Computed values

compound & space group & functional & volume [A^3/atom] & expt. \\
\hline
Mg$_3$Ir & P6$_3$/mmc & r²SCAN & 18.4 & volume 18.43 Å³/atom (diffraction) \\
RbNaV$_2$O$_6$ & C2/c & r²SCAN & 15.6 & - \\
cesium sodium hexacyanoferrate(III) & P2$_1$/c & r²SCAN & 19.7 & volume 19.83 Å³/atom (diffraction) \\
SrPaMoO$_6$ & P$\bar{3}$1c & r²SCAN & 15.5 & - \\
CsCrN$_2$ & Fd$\bar{3}$m & r²SCAN & 17.2 & - \\
K2NaCdBr5 & Cmc21 & r²SCAN+rVV10 & 30.3 & - \\
Ca$_2$RhCu & P2$_1$/m & r²SCAN & 22.7 & - \\
K$_3$Sm$_2$HoO$_6$ & C2/m & r²SCAN & 16.6 & - \\
In$_5$Sn$_4$Bi & P4/mmm & r²SCAN & 27.3 & - \\
Sc$_3$Cu$_2$ & P4/mbm & r²SCAN & 18.9 & - \\
Sc3Si5 & P-62m & r²SCAN & 16.7 & - \\
dicesium pentasulfide & P2$_1$2$_1$2$_1$ & r²SCAN+rVV10 & 31.2 & volume 31.99 Å³/atom (diffraction) \\
PaHTeI & R3m & r²SCAN+rVV10 & 26.8 & - \\
Zr$_3$Ni$_2$Cu$_4$ & P$\bar{6}$2m & r²SCAN & 14.9 & - \\
Ti$_2$MoPd & Fm$\bar{3}$m & r²SCAN & 15.4 & - \\
TlMo$_3$Se$_3$ & P6$_3$/m & r²SCAN+rVV10 & 22.4 & - \\
SrCaAgBi & F$\bar{4}$3m & r²SCAN+rVV10 & 29.5 & - \\
TaNb$_5$Pt$_2$ & P$\bar{4}$m2 & r²SCAN & 17.3 & - \\
Mg$_3$Zn$_9$Al$_2$ & Immm & r²SCAN & 16.5 & - \\
Rb$_2$PbPaSe$_4$ & P2/m & r²SCAN+rVV10 & 32.3 & - \\
CaAuZn2 & Cmcm & r²SCAN & 20.2 & - \\
Th3Bi2N2 & C2/m & r²SCAN+rVV10 & 25.3 & - \\
Tl5NpSe4 & C2/m & r²SCAN+rVV10 & 30.8 & - \\
Sr$_5$Pt$_3$ & P4/ncc & r²SCAN & 30.4 & - \\
Ba2CeCrO6 & I4/mmm & r²SCAN+U & 14.4 & - \\
SrAuZn & C2/m & r²SCAN & 23.9 & - \\
Sc2HfRu3Ge3 & Amm2 & r²SCAN & 16.2 & - \\
CsSnF3 & Pnma & r²SCAN & 22.4 & CsSnF3 (P21/c): volume 22.72 Å³/atom (296 K, diffraction) \\
MgIn$_3$Sn$_2$ & Cmmm & r²SCAN & 25.5 & - \\
MgAg2Sn & P4/mmm & r²SCAN & 19.4 & - \\
CaIn3 & I4/mmm & r²SCAN & 26.2 & - \\
Ni$_9$AlAs$_2$ & P4/mmm & r²SCAN & 11.1 & - \\